8H-SiC (ε_[1-100] = -3%, uniaxial) was studied in PET-OMAD-S (machine-learned potential), where its energy relative to the unstrained cell equals 12.87 meV/atom and its uniaxial stress, positive in tension equals -13.28 GPa.

Within HSE, RhSn in P6_3/mmc is found to have a volume of 18.8 Å³/atom. As measured, RhSn (P213) has a volume of 16.92 Å³/atom (diffraction).

Within PET-MAD-S 1.6 (machine-learned potential), Na3Au3H4F2 in Cm is found to have a lowest optical phonon at the zone centre (negative if imaginary) of 21.14 cm⁻¹.

Sc2SbBi in P63/mmc was studied in vdW-DF3-opt1, where its density of states within about 0.2 eV of the Fermi level equals 0.231 states/eV per atom.

Within GGA-PBEsol, Pd4AuSn in C2/m (ε_[001] = +1.5%, uniaxial) is found to have a lowest optical phonon at the zone centre (negative if imaginary) of 98.40 cm⁻¹.

Within r²SCAN+SOC, AgCu5 in P4/mmm (ε_[110] = -1.5%, uniaxial) is found to have a volume of 12.4 Å³/atom.

Within BEEF-vdW, NbCu3 in P4/mmm is found to have a density of states within about 0.2 eV of the Fermi level of 0.555 states/eV per atom, a mean Fermi velocity of 4.980 10⁵ m/s, a shear modulus (Hill average) of 49.38 GPa, a Young's modulus (Hill average) of 132.0 GPa, an elastic constant C11 of 217.4 GPa and an elastic constant C12 of 83.93 GPa.

TiNb2TaC3 in R3m was studied in rev-vdW-DF2, where its calculated band gap equals 0.00 eV.